First-principles data

r2SCAN predicts that TaNb2C3 (space group Immm) (-1.5% uniaxial strain along [001]) has a lattice constant a of 3.182 Å, a lattice constant b of 4.485 Å, a lattice constant c of 9.356 Å, a density of 10.02 g/cm³, a mean distance to the nearest neighbour of 2.224 Å and a shortest distance from Ta to its first shell of neighbours of 2.212 Å.

PBE predicts that ZrTiO4 (space group Cmmm) has a lattice constant a of 6.708 Å, a lattice constant b of 6.779 Å, a lattice constant c of 3.133 Å, a density of 4.734 g/cm³, a mean distance to the nearest neighbour of 2.006 Å and a shortest distance from Ti to its first shell of neighbours of 1.977 Å. As measured, ZrTiO4 (orthorhombic, Pbcn) has a density of 5.06 g/cm³.

LDA gives an ultrathin sheet of ordered GeSe0.5S0.5 a lattice constant a of 5.518 Å, a lattice constant b of 5.527 Å, a mean distance to the nearest neighbour of 2.427 Å and a height between the outermost atoms of 2.660 Å.

PBEsol predicts that Y2GeO5 (space group C2/c) (-2.4% biaxial strain in the (100) plane) has a lattice constant a of 15.03 Å, a lattice constant b of 6.636 Å, a lattice constant c of 10.14 Å, a density of 5.101 g/cm³, a mean distance to the nearest neighbour of 1.913 Å and a shortest distance from Y to its first shell of neighbours of 2.178 Å. In the lab, Y2GeO5 (C2/c) shows b = 6.829 Å (300 K, powder XRD, on the paper's own axes). In the lab, unstrained Y2GeO5 (phase not stated) shows a density of 4.83 g/cm³.

PBE gives ordered Sc0.5In0.25Ga0.25N (space group No. 25) (+0.5% equibiaxial strain in (001)) a lattice constant a of 3.224 Å, a lattice constant b of 4.577 Å, a lattice constant c of 6.303 Å, a density of 5.900 g/cm³, a mean distance to the nearest neighbour of 2.216 Å and a shortest distance from Ga to its first shell of neighbours of 2.187 Å.

PBE gives FeMnLa2O6 (space group No. 225) a lattice constant a of 7.780 Å, a density of 6.834 g/cm³ and a mean distance to the nearest neighbour of 2.085 Å.

r²SCAN+rVV10 predicts that ordered Sn0.5Ge0.5S0.5Se0.5 (space group No. 6) (+1.5% equibiaxial strain in (001)) has a lattice constant a of 4.583 Å, a lattice constant b of 3.933 Å, a lattice constant c of 11.03 Å, a density of 5.051 g/cm³, a mean distance to the nearest neighbour of 2.555 Å and a shortest distance from S to its first shell of neighbours of 2.430 Å.

PBE+D3(BJ) gives NiPS3 (space group No. 12) (remark: not the ground state) a lattice constant a of 5.763 Å, a lattice constant b of 9.972 Å, a lattice constant c of 6.454 Å, a density of 3.489 g/cm³, a mean distance to the nearest neighbour of 2.120 Å and a β of the conventional cell of 107.5 °. In the lab, it shows a = 5.816, b = 10.074, c = 6.621 Å (monoclinic layered, single crystal, 293 K, single-crystal XRD, on the paper's own axes).

PBE predicts that SiC4 (space group R3m) has a lattice constant a of 2.777 Å, a lattice constant c of 34.18 Å, a density of 3.322 g/cm³, a mean distance to the nearest neighbour of 1.618 Å, a shortest distance from C to its first shell of neighbours of 1.529 Å and a longest distance from C to its first shell of neighbours of 1.854 Å.

PBE gives ordered NiSi0.25Ge0.75 (space group No. 6) (+0.5% uniaxial deformation along [100]) a lattice constant a of 5.385 Å, a lattice constant b of 3.427 Å, a lattice constant c of 5.800 Å, a density of 7.457 g/cm³, a mean distance to the nearest neighbour of 2.341 Å and a shortest distance from Ge to its first shell of neighbours of 2.349 Å.

PBE gives rock salt PbSe (space group No. 225) a lattice constant a of 6.218 Å, a density of 7.905 g/cm³ and a mean distance to the nearest neighbour of 3.109 Å. As measured, it has a = 6.14 Å (cubic) and a density of 8.1 g/cm³ (300 K).

r2SCAN predicts that Si4C3Ge (space group No. 38) has a lattice constant a of 3.207 Å, a lattice constant b of 6.662 Å, a lattice constant c of 9.442 Å, a density of 3.639 g/cm³ and a mean distance to the nearest neighbour of 1.957 Å.

PBE gives ordered PdGe0.5Si0.5 (space group No. 26) a lattice constant a of 3.498 Å, a lattice constant b of 6.278 Å, a lattice constant c of 5.764 Å, a density of 8.228 g/cm³, a mean distance to the nearest neighbour of 2.483 Å and a shortest distance from Ge to its first shell of neighbours of 2.522 Å.

PBEsol gives CuAu-ordered In0.5Ga0.5Sb a lattice constant a of 4.463 Å, a lattice constant c of 6.334 Å, a density of 5.633 g/cm³, a mean distance to the nearest neighbour of 2.706 Å, a shortest distance from Ga to its first shell of neighbours of 2.675 Å and a longest distance from Ga to its first shell of neighbours of 2.675 Å.

PBE predicts that Sc2GaN3 (space group C2/m) has a lattice constant a of 16.18 Å, a lattice constant b of 3.142 Å, a lattice constant c of 5.456 Å, a density of 5.076 g/cm³, a mean distance to the nearest neighbour of 2.189 Å and a β of the conventional cell of 108.0 °.

PBEsol gives As2FeAlO6 (space group No. 160) a lattice constant a of 5.421 Å, a lattice constant c of 14.25 Å, a density of 4.515 g/cm³ and a mean distance to the nearest neighbour of 1.848 Å.

r2SCAN gives Nb2TaN3 (space group No. 71) (P = 6 GPa) a lattice constant a of 3.096 Å, a lattice constant b of 4.378 Å, a lattice constant c of 9.351 Å, a density of 10.71 g/cm³, a mean distance to the nearest neighbour of 2.164 Å and a shortest distance from Ta to its first shell of neighbours of 2.135 Å.

PBEsol predicts that AlRuLa2O6 (space group No. 87) (+1% equibiaxial strain in (001)) has a lattice constant a of 5.471 Å, a lattice constant c of 7.755 Å, a density of 7.179 g/cm³, a mean distance to the nearest neighbour of 2.020 Å, a shortest distance from Al to its first shell of neighbours of 1.873 Å and a longest distance from Al to its first shell of neighbours of 1.905 Å.

PBE+D3(BJ) predicts that ordered WSe0.5Te1.5 (space group No. 156) has a lattice constant a of 3.443 Å, a lattice constant c of 13.50 Å, a density of 9.942 g/cm³, a mean distance to the nearest neighbour of 2.665 Å, a shortest distance from Te to its first shell of neighbours of 2.714 Å and a longest distance from Te to its first shell of neighbours of 2.724 Å.

PBE+U predicts that MnNi4GeO8 (space group No. 216) has a lattice constant a of 8.350 Å.

PBEsol gives Sn2Si2CGe3 (space group No. 160) (-1% equibiaxial strain in (0001)) a lattice constant a of 3.871 Å, a lattice constant c of 39.07 Å, a density of 5.144 g/cm³, a mean distance to the nearest neighbour of 2.290 Å, a shortest distance from Ge to its first shell of neighbours of 2.378 Å and a longest distance from Ge to its first shell of neighbours of 2.630 Å.

PBE gives CrAu4 (space group I4/m) (spins ferromagnetic) a lattice constant a of 6.523 Å, a lattice constant c of 4.085 Å, a density of 16.05 g/cm³ and a mean distance to the nearest neighbour of 2.878 Å.

PBEsol predicts that ordered BeZnS0.5Te1.5 (space group No. 8) (+3% equibiaxial strain in (001)) has a lattice constant a of 13.50 Å, a lattice constant b of 4.133 Å, a lattice constant c of 6.843 Å, a density of 4.995 g/cm³, a mean distance to the nearest neighbour of 2.359 Å and a shortest distance from Be to its first shell of neighbours of 2.145 Å.

PBEsol predicts that NiCo2Si6 (space group No. 71) has a lattice constant a of 3.776 Å, a lattice constant b of 5.340 Å, a lattice constant c of 11.31 Å, a density of 5.024 g/cm³, a mean distance to the nearest neighbour of 2.303 Å and a shortest distance from Si to its first shell of neighbours of 2.297 Å.